At the DD-RSH-CAM level, Ba2CdTeO6 (space group R-3) (+1.2% biaxial strain in the (0001) plane) shows a computed lowest direct bandgap of 4.176 eV. When unstrained Ba2CdTeO6 (I4/m) is measured, the band gap is 3.3 eV (powder, diffuse reflectance).

According to DSH, HgMg$_2$I$_6$ (space group C2/m) has a computed lowest direct bandgap of 3.095 eV.

According to DSH, calcium peroxide (space group Pna2$_1$) (biaxially strained by -3% in the (001) plane, cell otherwise fixed) has a computed lowest direct bandgap of 8.373 eV.

According to DD-r²SCANH, BaMgBiH (space group P4/nmm) has a computed lowest direct bandgap of 1.911 eV.

At the LDA level, BeCsSb (space group P$\bar{6}$m2) (remark: doubtful: the result may owe much to the strain of another method's geometry) shows a computed lowest direct bandgap of 0.501 eV.

According to AM05, scandium niobate (space group F$\bar{4}$3m) (at the lattice parameters of AlNbO$_4$) has a computed lowest direct bandgap of 5.061 eV. As measured, unstrained ScNbO4 (monoclinic wolframite-type, P2/c) has a band gap of 4.8 eV (powder, UV-vis diffuse reflectance).

At the DD-r²SCANH+SOC level, rock-salt lead(II) selenide (space group Fm$\bar{3}$m) (under biaxial strain of +0.5% in the (110) plane) (remark: doubtful: the gap is so narrow that the bands may be crossed or inverted) shows a computed lowest direct bandgap of 0.181 eV. Experimentally, unstrained PbSe (rocksalt, Fm-3m) has a smallest direct gap of 0.29 eV (300 K).

At the LDA level, caesium oxide (space group Fm$\bar{3}$m) (at the lattice parameters of Rb$_2$O) shows a computed lowest direct bandgap of 1.892 eV. Experimentally, unstrained Cs2O (R-3m) has a smallest direct gap of 2.2 eV (powder, 4.2 K, optical absorption).

According to HSE06, Zn$_2$CaRbKSe$_4$ (space group Cm) has a computed lowest direct bandgap of 2.831 eV.

At the vdW-DF2 level, Li2HfN2 (space group P-3m1) shows a computed lowest direct bandgap of 2.690 eV.

According to HSE06, Al$_2$In$_3$P$_5$ (space group I$\bar{4}$m2) has a computed lowest direct bandgap of 2.078 eV. As measured, Al2In3P5 (alloy, P63mc) has a band gap of 2.23 eV (nanostructure, 300 K, photoluminescence).

According to r²SCAN0, NaAgSe (space group P63/mmc) has a computed lowest direct bandgap of 1.617 eV.

According to HSE06, ZnMgO$_2$ (space group P4/nmm) (biaxially strained by -3% in the (001) plane, cell otherwise fixed) has a computed lowest direct bandgap of 5.252 eV. In the lab, ZnMgO2 (alloy, P63mc) shows a band gap of 4.5 eV (film).

According to HSE06, Al6P5As (space group C222) (at 2 GPa) has a computed lowest direct bandgap of 2.193 eV.

At the r2SCAN level, Ag$_3$Rb$_3$Sb$_2$ (space group R$\bar{3}$m) shows a computed lowest direct bandgap of 1.663 eV.

At the PBEsol+U level, BiAgO$_2$ (space group C2/m) shows a computed lowest direct bandgap of 2.211 eV.